Cs2PdSe8 (I41/acd) / PBE / a-axis lattice constant 15.386 Å / c-axis length 13.558 Å
rhombohedral perovskite praseodymium aluminate / r2SCAN+rVV10 / a-axis lattice constant 5.339 Å / c-axis length 12.963 Å [lab value: a = 5.334, c = 12.97 Å]
rock-salt barium sulfide / RPBE / a-axis lattice constant 6.513 Å [lab value: a = 6.37 Å (face-centered cubic)]
cubic BaTiO3 (Pm-3m) / PBE+D3 / a-axis lattice constant 3.992 Å [lab value: a = 3.98 Å (E2_1 (perovskite type), listed as cubic, diffraction)]
Tl3CuNb2Se12 (P21/c) / r2SCAN / a-axis lattice constant 9.748 Å / b lattice parameter 13.576 Å / c-axis length 17.118 Å / crystallographic angle β 118.14 degrees
K3Cr2P3S12 (P21/c) / AM05 (remark: it relaxed far from the starting structure) / a-axis lattice constant 10.003 Å / b lattice parameter 12.865 Å / c-axis length 19.374 Å / crystallographic angle β 113.33 degrees
Heusler Ni2MnSn (Fm-3m) / RPBE / a-axis lattice constant 6.121 Å [lab value: a = 6.053 Å (L21, 298 K)]
A15 trivanadium silicide / SCAN / a-axis lattice constant 4.671 Å [lab value: a = 4.732 Å (diffraction)]
Cr5Ge3 (I4/mcm) / revPBE / a-axis lattice constant 9.475 Å / c-axis length 4.809 Å [lab value: a = 9.41, c = 4.78 Å (tetragonal)]
B1 lead telluride / PBE0 / a-axis lattice constant 6.515 Å [lab value: a = 6.466 Å]
Pd3Pb (Pm-3m) / PBE0 / a-axis lattice constant 4.065 Å [lab value: a = 4.01 Å (L1_2 (AuCu3 type))]
C15 HoRh2 / MS2 / a-axis lattice constant 7.424 Å [lab value: a = 7.425 Å (diffraction)]
alpha-indium(I) chloride / r2SCAN+rVV10 / a-axis lattice constant 12.148 Å [lab value: a = 12.37 Å (cubic)]
YNiC2 (Amm2) / BEEF-vdW / a-axis lattice constant 3.602 Å / b lattice parameter 4.527 Å / c-axis length 6.053 Å [lab value: a = 3.572, b = 4.507, c = 6.032 Å (single crystal, 320 K, single-crystal X-ray diffraction, on the paper's own axes)]
PdPb2 (I4/mcm) / r2SCAN+rVV10 / a-axis lattice constant 6.885 Å / c-axis length 5.862 Å [lab value: a = 6.849, c = 5.833 Å (CuAl2 type, X-ray diffraction)]
MAX-phase V2GeC / r2SCAN-L / a-axis lattice constant 3.015 Å / c-axis length 12.044 Å [lab value: a = 3.001, c = 12.25 Å (Cr2AlC type)]